r2SCAN meta-GGA run on TaTiVC3 (I4mm, no. 107), +1.6% biaxial strain in the (001) plane, other dimensions held finished: density of states within about 0.2 eV of the Fermi level = 0.438 states/eV per atom
DFT (PBE) run on Co4YLu (F-43m, no. 216), -2% uniaxial strain along [110] finished: density = 9.257 g/cm³, mean distance to the nearest neighbour = 2.627 Å, shortest distance from Y to its first shell of neighbours = 2.912 Å, longest distance from Y to its first shell of neighbours = 3.089 Å, mean transverse strain = 0.793 %
r2SCAN+D3(BJ) run on Bi3Ca (Pm-3m, no. 221) (remark: doubtful) finished: density of states within about 0.2 eV of the Fermi level = 0.446 states/eV per atom, mean Fermi velocity = 10.12 10⁵ m/s
r2SCAN meta-GGA run on thorium monosilicide (P63/mmc, no. 194) finished: lowest optical phonon at the zone centre (negative if imaginary) = 62.56 cm⁻¹
DFT-LDA run on ordered Rb0.5K0.5NbO3 (P4/mmm, no. 123) (remark: doubtful) finished: hole mass (harmonic mean over directions) = 1.427 m_e
rev-vdW-DF2 run on InTlH2O2 (Amm2, no. 38) finished: volume = 15.6 Å³/atom
DFT (PBE) run on ordered Cd0.5Zn0.5SnO3 (R3, no. 146), R3 order with 77% unlike pairs finished: energy relative to the R3 order with 46% unlike pairs = 25.93 meV/atom
DFT (PBEsol) run on Ge3C (P-6m2, no. 187) (remark: without LO-TO splitting) finished: highest zone-center phonon = 799 cm-1
DFT (PBE) run on defect chalcopyrite zinc selenogallate (I-4, no. 82), +3% biaxial strain in the (001) plane, other dimensions held (remark: doubtful) finished: static dielectric constant = 11.4
LAK run on ordered Zr0.5Hf0.5O2 (P-4m2, no. 115) finished: electron effective mass = 0.93 m_e
PBEsol+D3 run on wurtzite ZnSe (P63mc), +1% biaxial strain in the (0001) plane finished: volume = 22.7 Å³/atom [lab value: unstrained ZnSe (P63mc): volume 22.39 Å³/atom (diffraction)]
DFT-LDA run on rock-salt zirconium mononitride finished: bulk modulus = 285 GPa [lab value: bulk modulus 248 GPa]